Calculated properties

crystal, symmetry, case, method, remark, theoretical electronic band gap [eV], expt.
FeMnO6P2, R3, -, DFT-PBE, -, 0.79, -
Mn, Im-3m, -, optB86b-vdW, not the ground state, 0.00, "Mn (P4132): band gap 0 eV (a metal, no gap)"
CuInSe, Pma2, -, DFT (LDA), -, 0.00, -
GeO7SiY2, C2/m, -, DFT (r2SCAN), -, 5.14, -
HgS3Se2Zn4, Cm, -1% biaxial strain in the (0001) plane, HSE06@PBE, -, 1.08, -
NaLiNb2O6, R3, -2.4% uniaxial strain along [0001], GLLB-SC, -, 5.68, -
HfO4Ti, I-4m2, -, HSEsol, -, 3.67, "HfO4Ti (orthorhombic, Pbcn): optical gap 3.42 eV (film, as deposited, indirect allowed transition, XPS Hf:Ti 0.48:0.52, optical absorption)"
CrNiC2O6, R-3, -, vdW-DF-cx, -, 0.00, -
O6Pb2TaY, Amm2, +1.5% uniaxial strain along [010], PBE0, -, 4.58, -
MoN2Ti, P-6m2, +0.8% biaxial strain in the (0001) plane, DFT (LDA), -, 0.00, -
La3Pt3Sb4, I-43d, -, PBEsol+SOC, -, 0.00, -
Cs2N2SZn3, P6/mmm, -, HSE06@PBE, -, 1.40, -
ClSbSr2, P3m1, -, HSE06@PBE, -, 1.77, -
Ru7B3, P63mc, -, TPSS, -, 0.00, "band gap 0 eV (a metal, no gap)"
NaO3Ta, R-3, -, mBJ, -, 6.12, "NaO3Ta (orthorhombic, Pnma): band gap 4.1 eV (direct)"
SnGeTi2O8, P3, at 1.5 GPa, DFT (r2SCAN), -, 4.27, -